Mg5V2O10 (P21/m), spin-unpolarized; r²SCAN+U+rVV10; cell volume per atom 11 Å³ per atom
Mn7C3 (Pnma); r²SCAN; cell volume per atom 10 Å³ per atom [experimental value: volume 9.47 Å³/atom (diffraction)]
In4Sb3P (P-43m); r²SCAN+rVV10; cell volume per atom 32 Å³ per atom
delafossite CuFeO2 (R-3m); HSE06; cell volume per atom 11 Å³ per atom [experimental value: volume 11.41 Å³/atom (diffraction)]
Nb10C7 (C2/m); r²SCAN; cell volume per atom 13 Å³ per atom
AgCd2InSe4 (I-42m); r²SCAN+rVV10; cell volume per atom 28 Å³ per atom
CdAl4P4Se (I-4); r²SCAN; cell volume per atom 22 Å³ per atom
Fe3Ir13 (Im-3m); r²SCAN; cell volume per atom 14 Å³ per atom
Ca2BiMnO6 (P-1); HSE06; cell volume per atom 12 Å³ per atom
rhombohedral Bi2Te3; r²SCAN+rVV10; cell volume per atom 35 Å³ per atom [experimental value: volume 33.95 Å³/atom (diffraction)]
Y2FeCo2 (Immm); r²SCAN; cell volume per atom 18 Å³ per atom
Cu2MgO3 (Pmmn); r²SCAN; cell volume per atom 10 Å³ per atom [experimental value: volume 9.94 Å³/atom (diffraction)]